Computed values

[DFT-LDA] AuAg7InSn (space group Pm), +1.6% uniaxial strain along [001]: near-Fermi-level density of states (DOS, window half-width ≈ 0.2 eV) = 0.314 states/eV per atom
[PET-OMAD-S (machine-learned potential)] CSi3 (space group P3m1, no. 156), +1.2% uniaxial strain along [0001]: energy relative to the unstrained structure = 1.761 meV per atom, σ (uniaxial, tension positive) = 3.156 GPa
[r²SCAN+D3(BJ)] In3TeSeS (space group Cm, no. 8), at 4.5 GPa: direction-averaged hole mass m_h (harmonic mean) = 0.301 m₀
[revTPSS] HfGeTiSiO8 (space group I-4m2, no. 119), at 10 GPa: direction-averaged hole mass m_h (harmonic mean) = 7.266 m₀
[DFT (PBEsol)] Ag2MnSnS4 (space group I-42m): highest spin moment of any atom = 3.986 μ_B
[PET-OMat-S+D3(BJ) (machine-learned potential)] Ag2K2SeTe (space group P4mm, no. 99), +2.4% uniaxial strain along [001]: lowest Γ-point phonon frequency excluding acoustic modes (imaginary reported as negative) = 35.52 cm⁻¹
[DFT (PBE)] SnFe6Ge2Si3 (space group P3m1, no. 156): net magnetic moment μ = 0.56 μ_B/atom
[GW (G0W0 from LDA)] cubic SrTiO3 (space group Pm-3m), +2.4% uniaxial strain along [110], other dimensions held: calculated electronic band gap = 3.24 eV; vs experimental value: unstrained SrTiO3 (Pm-3m): band gap 3.2 eV (powder, photoelectrochemical photocurrent spectrum)
[DFT (r2SCAN)] Nb2Ta4N3 (space group Cm, no. 8), +1% biaxial strain in the (001) plane: unit cell dimension a = 5.359 angstrom, lattice parameter b = 9.256 angstrom, lattice parameter c = 4.910 angstrom, ρ = 12.98 g/cc, avg. NN distance r_NN = 2.157 angstrom, minimum distance from Ta to its nearest neighbors = 2.150 angstrom
[DFT (PBE)] Tl6NbAsSe8 (space group P-43m), -1% biaxial strain in the (001) plane: ρ = 6.588 g/cc, avg. NN distance r_NN = 2.722 angstrom, minimum distance from Se to its nearest neighbors = 2.373 angstrom, longest Se–X distance (X = first-shell neighbor) = 2.419 angstrom, lattice strain perpendicular to the (001) planes = 0.590 %
[DFT (PBEsol)] GaAlCu2S4 (space group I-4, no. 82): ΔE_f = -0.73 eV atom⁻¹
[TPSS] gamma-magnesium dihydride (space group Pbcn, no. 60), -2% biaxial strain in the (001) plane: CBM effective mass = 0.55 m₀
[MACE-MPA-0 (machine-learned potential)] MgCNi3 (space group Pm-3m): G_H = 68.96 GPa, Hill-averaged Young's modulus = 181.9 GPa, C11 = 304.8 GPa, C12 = 98.15 GPa, C44 = 52.32 GPa, isotropic Poisson ratio (VRH) = 0.319
[DFT (r2SCAN)] SnCo4V4Si3 (space group P-43m, no. 215): cell volume per atom = 13.7 Å³/atom
[PBE+D3(BJ)] 3R-MoSe2 (space group R3m), +1.5% biaxial strain in the (0001) plane: unit cell dimension a = 3.333 angstrom, lattice parameter c = 18.81 angstrom, ρ = 6.990 g/cc, avg. NN distance r_NN = 2.538 angstrom, minimum distance from Se to its nearest neighbors = 2.537 angstrom, longest Se–X distance (X = first-shell neighbor) = 2.539 angstrom; vs experimental value: unstrained MoSe2 (2H, P63/mmc): density 6.9 g/cm³; unstrained MoSe2 (3-layer polytype, R3m): a = 3.292, c = 19.392 Å (powder)
[optB86b-vdW] TiHf3B4 (space group Cmmm, no. 65), at 9 GPa: near-Fermi-level density of states (DOS, window half-width ≈ 0.2 eV) = 0.501 states/eV per atom
[optB88-vdW] OsMg2H6 (space group Fm-3m, no. 225), +2% biaxial strain in the (111) plane: calculated E_g (direct) = 3.344 eV
[DFT (r2SCAN)] CuCd2MgO4 (space group P3m1, no. 156): near-Fermi-level density of states (DOS, window half-width ≈ 0.2 eV) = 0.379 states/eV per atom, spin polarization near the Fermi level = -93.02 %, highest spin moment of any atom = 0.614 μ_B
[SevenNet-l3i5 (machine-learned potential)] CuBa2Se3 (space group P-6, no. 174): B_0 = 26 GPa
[DFT (PBE)] HgCdSTe (space group P2, no. 3), -1.5% biaxial strain in the (100) plane: longest Cd–X distance (X = first-shell neighbor) = 2.615 angstrom, lattice strain perpendicular to the (100) planes = 1.400 %
[DFT (PBEsol)] Fe3RuPtNi (space group P4mm) (remark: not the ground state): ρ = 11.76 g/cc, avg. NN distance r_NN = 2.472 angstrom, unit cell dimension a = 3.018 angstrom, lattice parameter c = 8.101 angstrom, mean distance d_avg of the 14 nearest atoms from the Ru site = 2.699 angstrom
[WC] BaCaNb2O6 (space group P4/mmm): near-Fermi-level density of states (DOS, window half-width ≈ 0.2 eV) = 0.236 states/eV per atom
[r²SCAN+rVV10] HfGeTi2O8 (space group Pmm2, no. 25), -1% biaxial strain in the (001) plane: CBM effective mass = 0.57 m₀
[DFT (PBE)] GaAl3N4 (space group P3m1, no. 156), at 1.5 GPa: calculated electronic band gap = 3.19 eV; vs experimental value: GaAl3N4 (alloy, P63mc): band gap 5.2 eV (film, doped, 295 K, photoluminescence)